PBE+D3 predicts that zinc-blende CuBr has a volume of 22.9 Å³ per atom. Measurements on CuBr (F-43m) find a volume of 23.03 Å³/atom (diffraction).